1. BaV$_{2}$O$_{6}$·H$_{2}$O (#19), structure from r2SCAN relaxation: LC-ωPBE theoretical E$_{g}$ (direct) 10.34 eV
2. KInS$_{2}$ (#15): PBE0 theoretical E$_{g}$ (direct) 3.90 eV
3. YNiSb (#216): HSE06, corrected for spin-orbit coupling theoretical E$_{g}$ (direct) 1.32 eV
4. Cu2ZnSiS4 (Pmn21): vdW-DF-cx theoretical E$_{g}$ (direct) 1.39 eV [experiment: smallest direct gap 3.32 eV (wurtz-stannite, 300 K)]
5. CsCl-type thallium monobromide: HSEsol theoretical E$_{g}$ (direct) 2.30 eV [experiment: smallest direct gap 3.05 eV (optical)]
6. tungsten tetrachloride oxide (#79): r²SCAN theoretical E$_{g}$ (direct) 2.34 eV
7. 1T-SnSe2 (P-3m1): r2SCANh theoretical E$_{g}$ (direct) 1.96 eV [experiment: smallest direct gap 1.62 eV (optical measurement)]
8. manganese(II) metasilicate clinopyroxene: vdW-DF3-opt2 theoretical E$_{g}$ (direct) 1.83 eV